YOs2Si2 (I4/mmm): calculated and measured properties

### Lattice constant a
| source | value | notes |
|---|---|---|
| DFT (r2SCAN) | 4.168 Å | calculated |
| DFT (PBEsol) | 4.123 Å | calculated |
| DFT (PBE) | 4.172 Å | calculated |
| expt. | 4.135 Å | diffraction |